crystal  symmetry  case  measured  method  calculated smallest direct gap [eV]
ordered In0.75Al0.25As  P-4m2, no. 115  lattice parameters set to In3AlP4 values  -  HSE06@PBE  1.495
zinc-blende AlP  F-43m  +2% biaxial strain in the (001) plane, other dimensions held  unstrained AlP (F-43m): smallest direct gap = 3.62 eV (experimental value from Madelung's handbook)  PBE0  4.498
8H-SiC  -  initial symmetry P63mc, configuration 1  SiC (3C, F-43m): smallest direct gap = 6.0 eV (298 K)  GFN1-xTB (tight binding)  2.843
GaP (gallium phosphide)  -  -  smallest direct gap = 2.8 eV (zincblende, 0 K)  GW (G0W0@LDA)  2.655
osarsite (OsAsS)  -  -  -  rev-vdW-DF2  1.363
zircon-type LuPO4  I41/amd, no. 141  pressure: 12 GPa  LuPO4 (I41/amd) at ambient pressure: band gap = 8.27 eV (approximate value)  DFT (PBE)  6.325
tetragonal TiPbO3  P4mm, no. 99  ε_biax = -2.4% in the (001) plane  -  PBE+U  2.795
NaNbSe2 (sodium niobium selenide)  P63/mmc, no. 194  -  -  PBE0@PBE  2.391
wurtzite ZnTe  P63mc, no. 186  -  ZnTe (P63mc): band gap = 2.3 eV (nanostructure, micro-photoluminescence of single nanowires at room temperature)  TASK  2.711
sphalerite (ZnS)  -  under uniaxial strain of -0.8% in the [111] direction  unstrained ZnS (β, F-43m): band gap = 3.6 eV (0 K)  GW (G0W0@PBEsol)  3.350
zinc-blende SiGe  F-43m  at 0.5 GPa  -  GW (G0W0@PBE)  2.294
B3 BeTe  -  under uniaxial strain of -0.5% in the [111] direction  unstrained BeTe (zinc blende, F-43m): smallest direct gap = 4.1 eV (300 K, optical reflection)  GW (G0W0@PBEsol)  4.531
ordered Sc0.5In0.5N  P3m1, no. 156  ε_biax = +1.2% in the (0001) plane  -  hybrid DFT (HSE06)  2.502
ScAlN2  P4/mmm  -  -  PBE0  2.484
clausthalite (PbSe)  -  under uniaxial strain of +4.5% in the [001] direction  unstrained PbSe (rocksalt, Fm-3m): smallest direct gap = 0.29 eV (300 K, direct)  GW (G0W0@PBEsol)  0.646
ordered AlP0.5As0.5  P3m1, no. 156  +3.6% biaxial strain in (0001), no Poisson relaxation  -  GW (G0W0@PBE)  2.236
w-BN  P63mc  +2% biaxial strain in the (10-10) plane  BN (hexagonal layered, P63/mmc): smallest direct gap = 6.36 eV (film, 300 K, photocurrent excitation spectroscopy)  HSE06@PBE  9.668
rocksalt KBr  -  pressure: 1.5 GPa  KBr (Fm-3m) at ambient pressure: band gap = 7.5 eV  GW (G0W0@LDA)  7.192
MgO  Fm-3m  -0.8% uniaxial strain along [001]  unstrained MgO (Fm-3m): band gap = 8.0 eV (probably optical gap)  rev-vdW-DF2  4.628
antifluorite Na2S  Fm-3m  -  -  DFT (PBEsol)  2.414
β-Li3Sb  -  ε_biax = +1.6% in the (001) plane  Li3Sb (Fm-3m): smallest direct gap = 3.1 eV (film, optical)  MS2  2.820
CdPbS2  P-4m2  -  -  HSE06@PBE  1.976
ordered Sc0.5Ga0.5N  P3m1, no. 156  ε_biax = +2% in the (0001) plane  -  GW (G0W0@PBE)  2.615
BeZnS2 (beryllium zinc sulfide)  P3m1, no. 156  +3% biaxial strain in (0001), no Poisson relaxation  -  DFT (LDA)  2.910
CdCl2-type CdBr2  -  ε_biax = +2.4% in the (0001) plane  unstrained CdBr2 (R-3m): band gap = 4.47 eV  r2SCAN+D3(BJ)  3.212
KI (potassium iodide)  Fm-3m, no. 225  pressure: 3 GPa  KI (Fm-3m) at ambient pressure: band gap = 6.17 eV  HSE06@PBE  5.371
rocksalt CsF  Fm-3m, no. 225  -  -  DFT (LDA)  5.418